Computed values

Crystal & Symmetry & Theory & Remark & Result & expt. \\
\hline
tetragonal Mn$_{3}$O$_{4}$ & I4$_{1}$/amd, tetragonal & revPBE & the highest of several in any direction & LO phonon at Γ 613 cm⁻¹ & - \\
scheelite-type EuWO$_{4}$ & - & r²SCAN+rVV10 & - & formation energy -2.9 eV/atom & - \\
tetragonal PbBrF & P4/nmm, tetragonal & HSE06+D3, on the crystal relaxed again in that, Reuss's bound, as under hydrostatic pressure & relaxed again to a c axis 7% shorter than its ground state's & bulk modulus 49 GPa & - \\
L21 Ni$_{2}$ZrAl & - & r²SCAN & - & volume 14 Å³/atom & - \\
monoclinic BaTe$_{4}$O$_{9}$ & C2/c, monoclinic & r²SCAN+D3 & - & electronic permittivity 4.17 & - \\
half-Heusler TiCoSb & F-43m & LDA & - & elastic constant C33 304 GPa; elastic constant C44 75.7 GPa; elastic constant C66 75.7 GPa & - \\
Ba6SbB3S12 & P21/c & optB88-vdW & - & volume 26 Å³/atom & volume 25.59 Å³/atom (293 K, diffraction) \\
α-WCl$_{6}$ & - & r²SCAN+D3 & - & lattice constant a 6.096 Å; lattice constant c 16.713 Å & a = 6.1, c = 16.71 Å (α) \\